| Crystal | Symmetry | System | observed | Method | Remark | Ionization energy [eV] |
|---|---|---|---|---|---|---|
| B1 NaI | - | (110) surface, 11.3 Å thick film | NaI (Fm-3m): ionisation energy 7.26 eV (photoelectric threshold) | DFT-PBEsol | - | 5.55 |
| HgMgSeTe | R3m | (11-20) surface, 11.2 Å film | - | PBE+D3(BJ) | - | 5.19 |
| Zn2SiO4 | Pbam | (010) surface, 4.7 Å film | - | r2SCAN+D3(BJ) | - | 5.23 |
| rhombohedral Al4C3 | R-3m | (11-20) surface, 6.6 Å film | - | DFT (LDA) | - | 4.96 |
| magnesium tantalum niobium oxide MgTaNbO$_{6}$ | P4$_{2}$nm | (100) surface, 4.8 Å thick film | - | DFT-PBE | - | 8.00 |
| molybdenum selenide MoSe$_{2}$ | - | neutral Mo-on-Se antisite defect ($\mathrm{Mo_{Se}}$) in a sheet, 36-atom simulation cell, biaxially strained in-plane by -1% | - | DFT-PBEsol | doubtful | 4.70 |
| GaAl$_{4}$P$_{3}$Sb$_{2}$ | R3m | (11$\bar{2}$0) surface, 6.1 Å thick film | - | DFT-PBEsol | - | 5.10 |
| Sb$_{2}$Te$_{3}$ | R$\bar{3}$m | two-dimensional crystal, 2 ML | - | optB88-vdW | - | 4.98 |
| wurtzite GeC | P63mc | (10-10) surface, 14.1 Å film, hydrogen-capped | - | HSE06@PBE | - | 4.85 |
| PdSeS | P2$_{1}$/c | (010) surface, 5.7 Å thick film | - | DFT-PBE | - | 5.16 |
| indium arsenide InAs | - | thin film exposing the (110) face, roughly 11 Å in thickness, outermost As sites occupied by Sb | - | SCAN | - | 4.58 |
| tungsten molybdenum oxide WMoO$_{6}$ | Pmc2$_{1}$ | two-dimensional crystal, 2 ML | - | rev-vdW-DF2 | doubtful | 9.02 |
| HfSiO$_{4}$ | F$\bar{4}$3m | (110) surface, 11.6 Å thick film | - | HSE06@PBE | - | 6.80 |
| indium aluminum phosphide InAlP$_{2}$ | - | thin film exposing the (11$\bar{2}$0) face, slab thickness ca. 8 Å, Miller indices {110} in the underlying cubic lattice, Sb substitution at the outermost P positions | - | HSE03 | - | 5.46 |
| As$_{4}$P$_{3}$Br$_{3}$ | Cm | two-dimensional crystal, layer number N = 1 | - | PBE+D3(BJ) | doubtful | 5.32 |
| KO$_{3}$Br | R3m | (11$\bar{2}$0) surface, 5.9 Å thick film | - | PBE+D4 | - | 6.55 |
| HfTiO4 | P21212 | (010) surface, 10.1 Å film | - | DFT-PBEsol | - | 6.79 |
| Al$_{2}$GaP$_{2}$As | P3m1 | (11$\bar{2}$0) surface, 3.9 Å thick film | - | HSE06+D3(BJ) | - | 6.22 |
| BiSbSeTe$_{2}$ | - | two-dimensional crystal | - | SCAN | - | 5.28 |
| WMoSe$_{3}$Te | Pmn2$_{1}$ | two-dimensional crystal, 2 ML | - | PBE+D3(BJ) | doubtful | 5.26 |
| Si$_{3}$N$_{4}$ | - | thin film exposing the (0001) face, approximately 7 Å thick | - | HSE06@PBE | - | 6.63 |
| SrH2 | Fm-3m | (111) surface, 10.2 Å film | - | DFT-PBE | - | 4.16 |
| gallium phosphide GaP | - | (110) surface, 17.5 Å thick film | ionisation energy 6.01 eV ((110) face) | HSE06@PBE | - | 5.73 |
| zinc tungsten oxide ZnWO$_{4}$ | P2/c | (001) surface, 5.0 Å thick film | - | DFT-PBE | - | 7.83 |
| 4H-ZnS | P63mc | (11-20) surface, 5.7 Å film | ZnS (phase not stated): ionisation energy 7.5 eV | DFT-PBEsol | - | 6.17 |
| lead titanium tin oxide Pb$_{2}$TiSnO$_{6}$ | Amm2 | (010) surface, 16.0 Å thick film | - | DFT (LDA) | - | 5.66 |
| CaPbTe2 | R-3m | (11-20) surface, 9.0 Å film | - | DFT-PBEsol | - | 4.72 |
| Cr$_{2}$I$_{2}$ClBr$_{3}$ | - | two-dimensional crystal | - | DFT (r2SCAN) | doubtful | 6.75 |
| gallium aluminum antimonide Ga$_{2}$AlSb$_{3}$ | C222$_{1}$ | (110) surface, 5.8 Å thick film | - | DFT-PBEsol | - | 4.45 |
| Ga$_{3}$AlN$_{2}$P$_{2}$ | Cm | (010) surface, 5.3 Å thick film | - | r2SCAN+D3(BJ) | - | 5.55 |
| WMoS2Se2 | Pm | sheet, 1 layer | - | HSE06@PBE | doubtful | 6.03 |
| MgCdSSe | P3m1 | (11-20) surface, 10.4 Å film | - | MS2 | - | 6.04 |